{"compound": "tetragonal Li2MgSnS4", "space_group": "I-4, No. 82", "method": "mBEEF", "remark": "doubtful: it includes the strain energy of another functional's geometry", "formation energy per atom [eV atom⁻¹]": -1.22}
{"compound": "hexagonal Pt5Cu", "space_group": "P-62m, No. 189", "method": "r²SCAN", "reflectivity R(λ = 589 nm) [%]": 68.99, "optical constant n at 589 nm": 2.266, "extinction coefficient κ (λ = 589 nm)": 4.308, "optical constant n at 193 nm": 1.440, "extinction coefficient κ (λ = 193 nm)": 1.396}
{"compound": "monoclinic La3Pd2Ge4", "space_group": "C2/m, No. 12", "system": "+1% [010] uniaxial strain", "method": "r²SCAN", "longest La bond length in the first coordination shell [Å]": 3.370, "mean strain normal to the load axis [%]": -0.371}
{"compound": "double perovskite LiLa2NbO6", "system": "+1% [001] uniaxial strain", "method": "PBEsol", "theoretical min. direct gap [eV]": 3.577}
{"compound": "trigonal Hf6ScGaN", "space_group": "P3m1, No. 156", "method": "HISS", "atomic volume [Å3/atom]": 19.6}
{"compound": "monoclinic Ba4Sn2Sb5", "space_group": "P2/m, No. 10", "method": "HSE06", "remark": "doubtful: it includes the strain energy of another functional's geometry", "formation energy per atom [eV atom⁻¹]": -0.79}
{"compound": "tetragonal MgHgPb2P4", "space_group": "I-4, No. 82", "system": "cell parameters taken from MgHgSn2P4", "method": "HSEsol", "theoretical min. direct gap [eV]": 0.464}
{"compound": "monoclinic TiPtNi2Si4", "space_group": "Pm, No. 6", "system": "-3% strain along the [001] axis, no transverse cell relaxation", "method": "PBEsol", "density of states within about 0.2 eV of the Fermi energy [states/eV per atom]": 0.562}
{"compound": "SrCa2Cu9", "space_group": "R-3m", "system": "-3% biaxial strain in the (0001) plane", "method": "PET-OMat-S (machine-learned potential)", "strain energy per atom [meV per atom]": 10.05, "half-trace of the in-plane stress tensor (compression negative) [GPa]": -3.435}
{"compound": "monoclinic C6H7NTe3", "space_group": "P2_1/m, No. 11", "method": "HISS", "electron band mass [m₀]": 1.26}
{"compound": "Ir2Co3", "space_group": "I4/mmm", "method": "PET-OMat-S (machine-learned potential)", "atomic volume [Å3/atom]": 12.5}
{"compound": "Kr", "space_group": "Fm-3m", "method": "HSE06+D3", "theoretical min. direct gap [eV]": 8.650, "median energy of optical transitions [eV]": 14.25, "energy with respect to the hexagonal close-packed structure [meV per atom]": 0.01, "measured": "Kr (solid, Fm-3m): band gap = 11.7 eV (from Wannier series limit, n=2 and 3 lines, optical exciton series)"}
{"compound": "triclinic W4S6TeSe", "space_group": "P1, No. 1", "method": "rev-vdW-DF2", "reciprocal of the direction-averaged inverse hole effective mass [m₀]": 0.820}
{"compound": "trigonal CuSnF6", "space_group": "P-31c, No. 163", "method": "mBEEF", "remark": "doubtful: it includes the strain energy of another functional's geometry", "formation energy per atom [eV atom⁻¹]": -2.31}
{"compound": "hexagonal SrInAs", "space_group": "P-6m2, No. 187", "method": "r²SCAN", "theoretical band gap [eV]": 0.00}
{"compound": "monoclinic Sc6PBi5", "space_group": "C2/m, No. 12", "method": "r²SCAN", "theoretical band gap [eV]": 0.00}
{"compound": "triclinic C10H2F4O2Te", "space_group": "P-1, No. 2", "method": "GAM", "remark": "doubtful", "reciprocal of the direction-averaged inverse hole effective mass [m₀]": 7.200}
{"compound": "triclinic ZrTiSi4", "space_group": "P-1, No. 2", "system": "sheared by +3% between the [100] and [010] axes", "method": "N12-SX", "theoretical band gap [eV]": 0.00}
{"compound": "orthorhombic Dy2FeRu3Si4", "space_group": "C222, No. 21", "method": "PBEsol", "density of states within about 0.2 eV of the Fermi energy [states/eV per atom]": 1.650, "spin polarization P close to the Fermi level [%]": -66.31, "maximum spin magnetic moment on a single atom [Bohr magnetons]": 4.683}
{"compound": "tetragonal InGa2AlP4", "space_group": "I-4, No. 82", "method": "r²SCAN", "transverse elastic wave velocity in the polycrystal [km s⁻¹]": 3.566, "elastic Debye temperature θD [K]": 423.7}
{"compound": "tetragonal CsLiZnS2", "space_group": "I-4m2, No. 119", "method": "SCAN+rVV10", "atomic volume [Å3/atom]": 22.6}
{"compound": "cubic Ba2GaNbO6", "space_group": "Fm-3m, No. 225", "method": "MACE-MPA-0+D3(BJ) (machine-learned potential)", "Hill shear modulus [GPa]": 83.34, "Young's modulus (Voigt–Reuss–Hill average) [GPa]": 211.3, "ν (Hill average)": 0.268, "longitudinal wave speed cL in a polycrystal [km s⁻¹]": 6.290, "transverse elastic wave velocity in the polycrystal [km s⁻¹]": 3.543, "elastic Debye temperature θD [K]": 494.8}
{"compound": "wolframite-type ScTaO4", "system": "-1.2% [010] uniaxial strain", "method": "G0W0+BSE", "Eb^exc of the direct-exciton ground state [eV]": 0.676, "n(589 nm) with excitonic effects": 2.201}
{"compound": "hexagonal CoNiPt2", "space_group": "P-6m2, No. 187", "method": "r²SCAN", "remark": "doubtful: two programs disagree under PBEsol", "formation energy per atom [eV atom⁻¹]": -0.05}
{"compound": "D022 NbPd3", "system": "at a pressure of 2 GPa", "method": "mBEEF", "atomic volume [Å3/atom]": 14.9, "measured": "NbPd3 (I4/mmm) at ambient pressure: volume = 14.90 Å³/atom (diffraction)"}
{"compound": "orthorhombic Ga2In2B2AsSb5", "space_group": "Pmm2, No. 25", "system": "at a pressure of 4.5 GPa", "method": "r²SCAN", "remark": "doubtful: the gap is so narrow that the bands may be crossed or inverted", "theoretical band gap [eV]": 0.12}
{"compound": "orthorhombic MgRuCuZn", "space_group": "Pmmm, No. 47", "system": "+2.4% equibiaxial strain in (001)", "method": "LDA", "density of states within about 0.2 eV of the Fermi energy [states/eV per atom]": 0.469, "mean carrier speed at the Fermi energy [10⁵ m/s]": 4.058, "strain energy per atom [meV per atom]": 11.89, "half-trace of the in-plane stress tensor (compression negative) [GPa]": 5.731}
{"compound": "tetragonal AgLi2PSe4", "space_group": "I-42m, No. 121", "method": "SCAN0", "atomic volume [Å3/atom]": 22.8}
{"compound": "tetragonal MnFe2PtNi2", "space_group": "P4mm, No. 99", "method": "MACE-MPA-0 (machine-learned potential)", "atomic volume [Å3/atom]": 12.7}
{"compound": "orthorhombic Ca3SiO", "space_group": "Imma, No. 74", "system": "-0.5% [010] uniaxial strain", "method": "SOGGA", "atomic volume [Å3/atom]": 20.2, "measured": "unstrained Ca3SiO (Pnma): volume = 20.98 Å³/atom (diffraction)"}
{"compound": "Sn3Ge2", "space_group": "Imm2", "system": "-1.5% uniaxial strain along [001]", "method": "PBEsol", "atomic volume [Å3/atom]": 29.5}
{"compound": "ZrSiC2", "space_group": "P3m1", "method": "revTPSS", "theoretical min. direct gap [eV]": 0.334}